Calculated properties

Calculations on PdRhMnSc (space group F-43m) with DFT (r2SCAN) yield an average volume per atom of 15.8 Å³ per atom.
With r2SCAN+rVV10, we obtain for C₁₃H₁₇N₅OS₂Zn (space group P-1) an average volume per atom of 10.2 Å³ per atom.
With DFT (r2SCAN), we obtain for Ti₆C₅F (space group C2/m) an average volume per atom of 10.4 Å³ per atom.
Calculations on Nb₄Ta₅ (space group Fmmm) with DFT (r2SCAN) yield an average volume per atom of 18.0 Å³ per atom.
Calculations on SnInCu₆ (space group P-6m2) with DFT (r2SCAN) yield an average volume per atom of 13.9 Å³ per atom.
Calculations on Y₄CO₃ (space group P2/c) with DFT (r2SCAN) yield an average volume per atom of 14.5 Å³ per atom.
Calculations on ScCo2BC (space group Cmcm) with DFT (r2SCAN) yield an average volume per atom of 10.3 Å³ per atom.
With DFT (r2SCAN), we obtain for Hf (space group Im-3m) an average volume per atom of 22.2 Å³ per atom. In experiments on Hf (P63/mmc), the volume is 22.38 Å³/atom (diffraction).